| crystal | space group | case | theory | remark | volume [Å³/atom] | measured |
|---|---|---|---|---|---|---|
| Fe3B | Pnma | +2% biaxial strain in the (010) plane | r²SCAN | doubtful | 10.2 | - |
| tetragonal TiSiSe | P4/nmm | - | r²SCAN | doubtful: it relaxed to a cell whose proportions differ from the given one's by over 8% | 17.4 | - |
| AgAu2Pb | Cmc21 | -2.25% biaxial strain in the (100) plane | HSE | - | 21.0 | - |
| monoclinic Y₄AuAsSe₂ | P2/m | uniaxial [010] strain of +1.6% | r²SCAN | - | 24.9 | - |
| La2Pd3Au4 | Fmmm | -2% biaxial strain in the (100) plane | GGA-PBEsol | - | 18.8 | - |
| cubic Cr₃Ni | Pm3̄n | (001) biaxial strain, ε = +1% | r²SCAN+rVV10 | - | 11.1 | - |
| Cd5Hg2Te7 | R3m | +1.5% biaxial strain in the (0001) plane | PET-MAD-S 1.6 (machine-learned potential) | - | 35.9 | - |
| tetragonal Zr₂PdNiCu₂In₂ | P4̄m2 | - | optPBE-vdW | - | 17.0 | - |
| 1T-Nb₂CS₂ | - | under 0.5 GPa | r²SCAN+D3(BJ) | - | 15.8 | Nb2CS2 (P-3m1) at ambient pressure: volume = 15.82 Å³/atom (diffraction) |
| cubic TiTa₄Mo | F4̄3m | - | TPSS | - | 18.3 | - |
| orthorhombic Mn₂Fe₃Pt₂Ni | Pmm2 | - | SevenNet-l3i5 (machine-learned potential) | not the ground state | 12.3 | - |
| Ca4N2ClI | R-3m | - | HSE | - | 21.0 | - |
| Mn3Co3Ni2 | Immm | +3% biaxial strain in the (100) plane | PET-OMat-S (machine-learned potential) | - | 11.8 | - |
| orthorhombic Hf₃SiO | Cmcm | - | SevenNet-0 (machine-learned potential) | - | 16.0 | - |
| orthorhombic InAl₅P₆ | C222 | (001) biaxial strain, ε = -0.75% | PET-MAD-S 1.6+D3(BJ) (machine-learned potential) | - | 20.9 | - |
| C20H8I2Mn2O8S2 | P-1 | - | r²SCAN+rVV10 | - | 13.5 | - |
| monoclinic Ca₃Cu₃Ga₆Sn₂Si | C2 | under 6 GPa | GGA-PBEsol | - | 17.8 | - |
| monoclinic SbAs₅S₃Se₆ | Cm | uniaxial [100] strain of -1.5% | rev-vdW-DF2 | - | 22.9 | - |
| rhombohedral Ga₄AlInN₆ | R3 | - | r²SCAN+rVV10 | - | 11.8 | - |
| tetragonal Ni₁₂AlP₃ | P4/mmm | - | PET-MAD-S 1.6 (machine-learned potential) | - | 10.4 | - |
| monoclinic Au₃Cu₇ | C2/m | - | GGA-PBEsol | - | 13.1 | - |
| orthorhombic Mg₂Au₂Ga | Immm | - | GGA-PBEsol | - | 18.7 | - |
| TiWMoCo | Imm2 | - | HSE | doubtful: the cells may be in different spin or electronic states, so their differences needn't come from the stated change | 14.9 | - |
| cubic Ag₇In | Fm3̄m | - | vdW-DF-C09 | - | 17.4 | - |